Simulation summary

We ran SCAN on hexagonal close-packed tantalum and found that its V/N is 18.1 Å3/atom. Experiment gives Ta (P-421m) a volume of 18.41 Å³/atom (diffraction).
We ran GGA-PBEsol on Ta3Ir4Al in P4/mmm and found that its V/N is 15.1 Å3/atom.
We ran GGA-PBEsol on AuNi$_{2}$Fe in R$\bar{3}$m and found that its V/N is 12.6 Å3/atom.
We ran HSE on ramsdellite-type titanium dioxide (+1.2% [001] uniaxial strain) and found that its calculated energy gap is 4.13 eV. Experiment gives unstrained TiO2 (phase not stated) a band gap of 3.0 eV (298 K).